Simulation summary

1. δ-WN in P-6m2, -1.5% biaxial strain in the (0001) plane: AM05 V/N 10 A^3/atom; vs measured: unstrained WN (P-6m2): volume 10.23 Å³/atom (diffraction)
2. SiSn in Pmma: PBEsol V/N 21 A^3/atom
3. Y$_2$GeSiO$_7$ in #8, under biaxial strain of -1% in the (010) plane: SevenNet-l3i5 (machine-learned potential) V/N 14 A^3/atom
4. Mn$_2$LaF$_{11}$ in #140: PBE+U V/N 14 A^3/atom
5. Zn$_3$HgS$_3$Se in #156, +2% uniaxial strain parallel to [1$\bar{1}$00]: PBEsol V/N 22 A^3/atom
6. GaCuAsBr in #24: LDA V/N 23 A^3/atom
7. Ti$_3$NbO$_8$ in #12: PBEsol V/N 11 A^3/atom
8. AlIn$_2$Sb$_3$ in #156, +1% uniaxial strain parallel to [11$\bar{2}$0]: LAK V/N 35 A^3/atom